Calculated properties

KCu3S2 (space group C2/m) by r²SCAN → computed smallest direct band-gap energy E<sub>g</sub>,dir 0.84 eV [experiment: band gap = 1.46 eV (powder, UV-vis absorption)]
RhLaTe (space group F-43m) by GGA-PBE → computed smallest direct band-gap energy E<sub>g</sub>,dir 0.74 eV
YNaS<sub>4</sub> (space group P4/nbm) by HSE → computed smallest direct band-gap energy E<sub>g</sub>,dir 2.65 eV
PuLaOF<sub>5</sub> (space group P-6m2) by r²SCAN → computed smallest direct band-gap energy E<sub>g</sub>,dir 1.03 eV